First-principles data

AM05 predicts that hexagonal close-packed Ti (+0.8% biaxial strain in the (0001) plane) has a theoretical electronic band gap of 0.00 eV. Experiment gives unstrained Ti (P63/mmc) a band gap of 0 eV (a metal, no gap).
PBEsol predicts that CdCl$_{2}$ (Pnnm) (on the lattice of CaCl2) has a theoretical electronic band gap of 2.01 eV. Experiment gives unstrained CdCl2 (R-3m) a band gap of 6.4 eV (single crystal, near-normal-incidence reflectance).
HSE06 predicts that Li$_{4}$HI$_{3}$ (Pm$\bar{3}$m) has a theoretical electronic band gap of 4.28 eV.
HSE06 predicts that RbYS2 (R-3m) has a theoretical electronic band gap of 3.25 eV. Measurements on RbYS2 (R-3m) find a band gap of 4.04 eV (doped, band edge in photoluminescence excitation).